## W-Pt-Co compound WPt₂Co [No. 63]
GGA-PBEsol results
net spin moment: 0.11 μB per atom

## Fe-Co-Pd compound FeCo₃Pd₃ [No. 44], at 4 GPa
GGA-PBEsol results
net spin moment: 1.28 μB per atom

## K₂MnGeF₆ [No. 148], +2% biaxial strain in the (0001) plane
MS-B86bl results
net spin moment: 0.50 μB per atom

## KGdSSe [R3m]
LC-ωPBE results
net spin moment: 1.75 μB per atom

## C₅H₁₃Cl₃N₂Mn [No. 4]
LAK results
net spin moment: 0.21 μB per atom

## MnSbS₂Br [No. 12]
GGA-PBEsol results
net spin moment: 1.00 μB per atom

## K₂PbMnV₂O₈ [No. 164]
LAK results
net spin moment: 0.36 μB per atom

## Co6BPb2 [P-62m]
vdW-DF-cx results
net spin moment: 0.72 μB per atom

## Ag-Co-Al compound Ag₂CoAl₃ [No. 156]
PBEsol+SOC results
net spin moment: 0.15 μB per atom

## Pt-Ni-Au compound Pt₅Ni₄Au [No. 123]
GGA-PBEsol results
net spin moment: 0.40 μB per atom

## lanthanum samarium nitride (LaSm₃N₄) [No. 221], -3.6% uniaxial strain along [110]
r²SCAN results
net spin moment: 1.88 μB per atom

## Cr-Rh-Ni compound CrRhNi₂ [No. 22], +2.4% biaxial strain in the (001) plane
GGA-PBEsol results
remark: doubtful: it relaxed to a cell whose proportions differ from the given one's by over 8%
net spin moment: 0.00 μB per atom

## iron distannide [No. 70]
r2SCAN+rVV10 results
net spin moment: 0.77 μB per atom

## Hg2CuTi-type Mn₂CoGe, -2.25% biaxial strain in the (001) plane
r²SCAN results
remark: doubtful: the run may have ended in a false, metastable or unconverged electronic or spin state
net spin moment: 2.21 μB per atom
experiment: unstrained Mn2CoGe (F-43m): saturation moment per atom = 0.7475 μB (polycrystal, 5 K, SQUID)

## BaNiTe₂O₈ [No. 148], spins parallel
r²SCAN results
net spin moment: 0.17 μB per atom

## LaNiO₆Br [No. 149], on the lattice of LaNiO6I
LDA+U results
net spin moment: 0.22 μB per atom

## titanium chromium nitride (Ti₄CrN₄) [No. 87], +2.4% biaxial strain in the (001) plane
HSE results
net spin moment: 0.29 μB per atom

## strontium manganese bismuth oxide (Sr₂Mn₃Bi₂O₂) [No. 139], spins alternating (100) planes
HSE results
net spin moment: 0.00 μB per atom

## Mn-Fe-Ni compound Mn₄Fe₃Ni [No. 115]
GGA-PBEsol results
remark: doubtful
net spin moment: 0.26 μB per atom

## NpCo2Ge2 [I4/mmm]
HSE results
net spin moment: 0.71 μB per atom

## Fe-Pb compound FePb [No. 191], spins parallel
r²SCAN results
net spin moment: 1.35 μB per atom

## LaCoNb₂O₇Br [No. 123]
v2-sregTM results
net spin moment: 0.25 μB per atom

## Ni-Cu compound NiCu [No. 221]
LDA results
net spin moment: 0.05 μB per atom

## GdSn3 [P4/mmm], -1.5% uniaxial strain along [110], other dimensions held
r²SCAN results
net spin moment: 0.00 μB per atom

## Sr3Fe2SnSe9 [P-3m1]
GGA-PBEsol results
net spin moment: 0.34 μB per atom

## ZnVO3 [R-3]
GGA-PBEsol results
net spin moment: 0.20 μB per atom

## manganese palladium phosphide (MnPdP) [No. 59], spins up-down-up-down
GGA-PBEsol results
net spin moment: 0.00 μB per atom

## Pt-Co-Al compound PtCoAl [No. 62]
GGA-PBEsol results
net spin moment: 0.34 μB per atom

## Mn-Co-Ni compound Mn₂CoNi₃ [No. 65]
PBEsol+SOC results
net spin moment: 1.35 μB per atom

## V₃S₂Se₄ [No. 156], on the lattice of Mo3S2Se4
HSE06+D3(BJ) results
net spin moment: 0.33 μB per atom

## NiPt [P2/m], +3% uniaxial strain along [001], other dimensions held
r²SCAN results
net spin moment: 0.58 μB per atom
experiment: unstrained NiPt (disordered, Fm-3m): saturation moment per atom = 0.25 μB (disordered, vibrating sample magnetometer)

## Hf-Mn-Co-Sn compound HfMnCoSn [No. 216], on the lattice of TiMnCoSn
LDA results
net spin moment: 0.00 μB per atom